Computed values

Q: What does DFT-PBE give for SnGe (Pmm2)?
A: The mean atomic volume is 30 Å³/atom.

Task: estimate the DFT-PBE result for hexagonal ScTlS<sub>2</sub> (P6<sub>3</sub>/mmc, no. 194).
Answer: mean atomic volume 23 Å³/atom

In the lab, GaP (F-43m) shows a volume of 20.24 Å³/atom (diffraction).
Q: What does DFT-PBEsol give for GaP?
A: The mean atomic volume is 20 Å³/atom.

Q: What does DFT-PBE give for cubic Mo<sub>6</sub>CoAl (Pm-3, no. 200)?
A: The mean atomic volume is 15 Å³/atom.